{"formula": "CuNi₃In₂", "sg": "P-6m2", "case": "under biaxial strain of +0.5% in the (0001) plane", "xc": "SevenNet-l3i5 (machine-learned potential)", "elastic strain energy [meV atom⁻¹]": 0.536, "avg. in-plane stress (+ = tension) [GPa]": 1.072}
{"formula": "Ti₃TaSi₂Ge₂", "sg": "Pmmm", "xc": "PET-OMAD-S (machine-learned potential)", "polycrystalline shear modulus in the Voigt-Reuss-Hill approximation [GPa]": 45.20, "Young's modulus (Voigt–Reuss–Hill average) [GPa]": 122.3, "Hill-averaged Poisson ratio": 0.353, "polycrystalline P-wave velocity [km s⁻¹]": 5.263, "aggregate shear-wave velocity V_S [km s⁻¹]": 2.509, "Debye temperature derived from elastic moduli [K]": 339.1}
{"formula": "TiSi₃C₄", "sg": "R3m", "xc": "PBEsol", "volume [Å³/atom]": 11}
{"formula": "In₂TeSe", "sg": "P-6m2", "case": "under biaxial strain of +4.5% in the (0001) plane", "xc": "r²SCAN+D3(BJ)", "volume [Å³/atom]": 35}
{"formula": "bcc Ga", "sg": "Im-3m", "xc": "SevenNet-0 (machine-learned potential)", "relative energy E_rel (reference: Cmce structure) [meV atom⁻¹]": 29.25}
{"formula": "Ta₂CrB₂", "sg": "P4/mbm", "xc": "PBE", "a-axis length [angstrom]": 5.936, "lattice parameter c [angstrom]": 3.243, "experimental value": "a = 5.905, c = 3.231 Å (powder, experimental cell quoted from ICSD 613557)"}
{"formula": "W₃HfSe₅Te₃", "sg": "Pm", "xc": "PBE+D3(BJ)", "density of states within about 0.4 eV of the Fermi energy [states/eV per atom]": 0.362}
{"formula": "2H-SiGe", "case": "under biaxial strain of +1.2% in the (0001) plane", "xc": "PBEsol", "remark": "without LO-TO splitting", "highest phonon wavenumber at q = 0 (without LO–TO splitting) [cm^-1]": 402, "experimental value": "Si0.5Ge0.5 (diamond-type random alloy, Fd-3m): highest zone-centre phonon = 490 cm⁻¹ (film, 300 K, Raman scattering)"}